{"formula": "cubic Mn2FeGa", "xc": "GGA-PBEsol", "remark": "doubtful; without LO-TO splitting", "highest phonon wavenumber at q = 0 (without LO–TO splitting) [cm^-1]": 279}
{"formula": "Hf2TiVN", "sg": "P4/mmm", "case": "in the Hf2TiTaN lattice", "xc": "MS-PBEl", "average DOS within approximately ±0.2 eV of the Fermi level [states/eV per atom]": 0.823, "maximum local spin moment [μB]": 0.001}
{"formula": "V5Cr3", "sg": "R32", "xc": "SevenNet-0 (machine-learned potential)", "aggregate shear-wave velocity VS [km s⁻¹]": 2.551, "elastic Debye temperature θD [K]": 369.1}
{"formula": "Zr6Si2P", "sg": "P-62m", "xc": "AM05", "heat of formation [eV per atom]": -0.95}
{"formula": "ordered Ga0.5Al0.5Sb", "sg": "P2/m", "xc": "PET-OMAD-S (machine-learned potential)", "remark": "without LO-TO splitting", "highest phonon wavenumber at q = 0 (without LO–TO splitting) [cm^-1]": 369}
{"formula": "ordered PbZnS1.5Te0.5", "sg": "R3m", "case": "in the Cd2Zn2S3Te lattice", "xc": "r²SCAN", "remark": "without LO-TO splitting", "highest phonon wavenumber at q = 0 (without LO–TO splitting) [cm^-1]": 376}
{"formula": "aluminum arsenide", "case": "uniaxially strained by +3% along [110]", "xc": "optB88-vdW", "mean atomic volume [Å³/atom]": 23.8, "lab value": "unstrained AlAs (F-43m): volume = 22.67 Å³/atom (diffraction)"}
{"formula": "FePd2Pt", "sg": "P4/mmm", "xc": "HSE", "theoretical bandgap energy [eV]": 0.00}
{"formula": "MoTlOCl4", "sg": "C2", "case": "biaxial ε∥ = +1.5%, (100) plane", "xc": "r2SCAN+rVV10", "mean atomic volume [Å³/atom]": 23.9}
{"formula": "PbMgSSe", "sg": "R3m", "xc": "PET-MAD-S 1.6 (machine-learned potential)", "elastic constant C44 [GPa]": 38.68, "Hill-averaged Poisson ratio": 0.262, "longitudinal sound velocity vl (polycrystalline) [km s⁻¹]": 4.111, "aggregate shear-wave velocity VS [km s⁻¹]": 2.333, "elastic Debye temperature θD [K]": 269.9}
{"formula": "AgIn2AlF6", "sg": "Fm-3m", "xc": "HLE16", "hole conductivity effective mass (directional harmonic mean) [m0]": 3.221}
{"formula": "NbZn2Si", "sg": "P4/mmm", "xc": "r²SCAN", "heat of formation [eV per atom]": -0.16}
{"formula": "zinc(II) oxide", "xc": "rev-vdW-DF2", "theoretical bandgap energy [eV]": 0.73, "lab value": "band gap = 3.2 eV (wurtzite)"}
{"formula": "LiTaN2", "sg": "I-42d", "xc": "SCAN", "mean atomic volume [Å³/atom]": 13.0}
{"formula": "YZnGa", "sg": "P6_3mc", "case": "at 12 GPa", "xc": "GGA-PBEsol", "remark": "without LO-TO splitting", "highest phonon wavenumber at q = 0 (without LO–TO splitting) [cm^-1]": 259}
{"formula": "Ge5SnS5Te", "sg": "P3m1", "case": "(0001) in-plane biaxial strain of -3.6%, no out-of-plane cell relaxation", "xc": "rVV10", "lowest ω_opt(Γ) (< 0 if imaginary) [cm^-1]": 22.32}
{"formula": "ordered Ca2ZnSb0.5As0.5Bi", "sg": "Cm", "xc": "RS-DDH", "theoretical minimum direct band gap [eV]": 0.673}
{"formula": "Nb3Mo2WB6", "sg": "C2", "xc": "HISS", "theoretical bandgap energy [eV]": 0.00}
{"formula": "YPd3Ga4", "sg": "P4/mmm", "xc": "r²SCAN", "remark": "doubtful: the k-mesh, or the interpolation on it, may be too coarse", "cell parameter a [Å]": 4.098, "length of lattice vector c [Å]": 8.621}
{"formula": "Zn3Y2Mn", "sg": "P4/mmm", "xc": "r²SCAN", "mean atomic volume [Å³/atom]": 19.8}
{"formula": "ZrMn2O6", "sg": "P-31m", "xc": "PBEsol+DMFT", "remark": "not the ground state", "highest long-lived on-site d-electron moment in the paramagnetic (PM) phase [μB]": 2.922, "largest instantaneous d-shell moment m_inst [μB]": 3.124}
{"formula": "SrFePtP2", "sg": "I-4m2", "xc": "MACE-MPA-0 (machine-learned potential)", "arithmetic mean of the Voigt and Reuss shear moduli [GPa]": 28.89, "E_Hill [GPa]": 76.07, "elastic constant C11 [GPa]": 159.5, "elastic constant C12 [GPa]": 38.84, "elastic constant C13 [GPa]": 48.74, "elastic constant C33 [GPa]": 71.40}
{"formula": "SrCdSn2O6", "sg": "R3", "xc": "GGA-PBEsol", "CBM effective mass [m0]": 0.24}
{"formula": "Mg3Pt2In", "sg": "P4/mmm", "xc": "r²SCAN", "heat of formation [eV per atom]": -0.67}